First-principles data

When cobalt molybdenum fluoride (CoMoF₇) [#1] is calculated with r2SCAN+U+rVV10 (remark: the magnetic order is undecided), the largest site-resolved magnetic moment is 2.65 μB, the saturation magnetic polarisation Js is 0.00 T and the energy advantage of parallel spin alignment over the best alternative arrangement is -9 meV per magnetic atom.
We ran r2SCAN+U on copper beryllium oxide (Cu₂BeO₃) [#36] and found that its largest site-resolved magnetic moment is 0.65 μB, its saturation magnetic polarisation Js is 0.00 T and its energy advantage of parallel spin alignment over the best alternative arrangement is -70 meV per magnetic atom.
When gadolinium tantalum boride (GdTaB₄) [#55] is calculated with r2SCAN (remark: the magnetic order is undecided), the largest site-resolved magnetic moment is 6.97 μB, the saturation magnetic polarisation Js is 1.22 T, the absolute spin polarisation at the Fermi level is 12 % and the energy advantage of parallel spin alignment over the best alternative arrangement is 2 meV per magnetic atom.
When Sc3O5 [P1] is calculated with r2SCAN, the largest site-resolved magnetic moment is 0.31 μB and the energy advantage of parallel spin alignment over the best alternative arrangement is -7 meV per magnetic atom.
When La11CoNiSb10Te [P1] is calculated with r2SCAN (remark: the magnetic order is undecided), the largest site-resolved magnetic moment is 1.81 μB, the saturation magnetic polarisation Js is 0.02 T, the absolute spin polarisation at the Fermi level is 16 % and the energy advantage of parallel spin alignment over the best alternative arrangement is 0.0 meV per magnetic atom.
When Mg12Cd2Zn4Ni3O21 [P-3m1] is calculated with r2SCAN+U (remark: the magnetic order is undecided), the largest site-resolved magnetic moment is 1.70 μB, the saturation magnetic polarisation Js is 0.17 T and the energy advantage of parallel spin alignment over the best alternative arrangement is 0.0 meV per magnetic atom.
When TiTa₂AgZnSn₂Ge [#75] is calculated with r2SCAN, the largest site-resolved magnetic moment is 1.01 μB, the saturation magnetic polarisation Js is 0.01 T and the absolute spin polarisation at the Fermi level is 5 %.
We ran r2SCAN on Mn2CoGe [Imm2] and found that its largest site-resolved magnetic moment is 3.50 μB, its saturation magnetic polarisation Js is 0.00 T, its absolute spin polarisation at the Fermi level is 0.00 % and its energy advantage of parallel spin alignment over the best alternative arrangement is -43 meV per magnetic atom. Experimentally, Mn2CoGe (F-43m) has a saturation moment per atom of 0.7475 μB (polycrystal, 5 K, SQUID).